Computed values

r2SCAN run on LaRe2Si2 (Imma) finished: D_calc = 10.17 g/cm³, energy above the convex hull of competing phases = -34 meV/atom, cohesive energy = 6.26 eV/atom, electronic DOS g(EF) = 0.31 per eV per atom; vs measured: density 10.42 g/cm³ (single crystal, X-ray density, X-ray diffraction)
r²SCAN+rVV10 run on UPt8 (I4/mmm) finished: magnetic moment = 0.00 μB per atom
r²SCAN+rVV10 run on InLa3Te6 (Pnnm) finished: G = 24 GPa, Young modulus = 63 GPa
r2SCAN run on (010) Mg3S2Se surface (Cc) (remark: on (010), next to Mg and S) finished: r²SCAN barrier height ΔE‡ for dissociating adsorbed H2 = 1.38 eV, dissociative adsorption barrier of gas-phase H2 (r2SCAN) = 1.237 eV, final-state energy for H2 dissociation onto adjacent sites (r2SCAN) = 0.87 eV, r2SCAN transition-state energy for H2 dissociation = 1.24 eV
HSE06 run on ordered Mg0.5Zn0.5O (Pmc2_1) finished: volume per atom = 11.9 Å^3/atom
HSE06 run on RbMgP (P4/nmm), carriers: holes finished: hole mass mh along the lowest-mass direction with the HSE06 hybrid functional = 0.74 m_e, mh* in the heaviest direction (HSE06) = 6.80 m_e, assured HSE06 hole DOS effective mass = 1.56 m_e, valence band complexity factor Nv*K* from HSE06 = 1.8, assured valence-band Fermi surface complexity factor Nv*K* from HSE06 = 1.8, min[E_VB1(k) − E_VB2(k)] for the top two valence bands near the VBM (HSE06) = 0.04 eV
r2SCAN run on Cu2ZnZr (Fm-3m) finished: heat of formation = -0.25 eV/atom
r2SCAN run on (01-3) Ni7Pt4 surface (P-1) finished: specific surface energy = 1.80 J/m^2
HSE06 with spin-orbit coupling where it matters, averaged at 300 K, over all directions run on As2CuGa3Se2 (P-4m2) finished: direction-averaged hole mass from HSE06 = 0.57 m_e
r²SCAN+rVV10 run on YbAu3 (Pmmn), (001) surface finished: WF = 4.53 eV
r²SCAN+rVV10 run on germanium ditelluride (GeTe2) (I-42d), (101) surface plane (remark: may be polar) finished: specific surface energy = 0.48 J/m^2
r²SCAN+rVV10 run on In31RhS32Te16 (P1) finished: heat of formation = -0.59 eV/atom
r²SCAN+rVV10 run on (101) CaGeSr surface (Pnma) finished: specific surface energy = 0.84 J/m^2
the study of adsorption in HSE06+D4 (starting from r²SCAN's structures) run on Gd3AlO (Pm-3m), (100) surface finished: E_ads of CO (HSE06+D4) = -3.53 eV
r²SCAN+rVV10 run on Mo7RuS16 (Amm2) finished: heat of formation = -0.87 eV/atom
r²SCAN+rVV10, against HSE06's band edges run on LiNaSe (Pnma), substitutional As impurity at the Se site finished: deepest defect level measured from the nearest band edge = 1.43 eV, donor CTL below the CB minimum = 3.04 eV, acceptor transition level of the dopant relative to the valence-band maximum = 1.43 eV
HSE06 run on BBa2Cl17Zr6 (I4/m) finished: theoretical direct gap Eg^dir = 1.78 eV, theoretical fundamental gap including spin–orbit effects = 1.74 eV
r²SCAN+rVV10 run on AlHf3N4 (Pm-3m) finished: G = 144 GPa, Young modulus = 366 GPa
r²SCAN+rVV10 run on AlCuMg2Te4 (I-42m) finished: volume per atom = 30.1 Å^3/atom
r2SCAN run on (01-12) Bi15HfS48Sc16 surface (R3) (remark: may be polar) finished: specific surface energy = 0.39 J/m^2
r2SCAN run on InNi9Sb2 (P4/mmm) finished: volume per atom = 12.6 Å^3/atom
r2SCAN run on Cu2Sb2Sr (C2/m) finished: heat of formation = -0.50 eV/atom
RPBE run on RhAg8 (I4/mmm), (110) surface finished: RPBE ΔE_ads(*O) = 2.104 eV, energy of adsorption of OOH (GGA-RPBE) = 3.89 eV, O adsorption energy minus OOH adsorption energy (RPBE) = -1.78 eV
r²SCAN+rVV10 run on AsCu3S4 (Pmn2_1) finished: heat of formation = -0.28 eV/atom; vs measured: formation enthalpy -172.2 kJ/mol (powder, 298 K, EMF)